B2 ZrCo (Pm-3m): theory against experiment

Density: calculated: PBE 7.648 g/cm³; r²SCAN 7.54 g/cm³; PBEsol 8.08 g/cm³ | experiment: 7.7 g/cm³
Poisson's ratio: calculated: r²SCAN 0.28 | experiment: 0.338 (polycrystal, ultrasonic)
Young's modulus: calculated: r²SCAN 173 GPa; PBEsol 101 GPa | experiment: 132 GPa (polycrystal, 296 K, ultrasonic)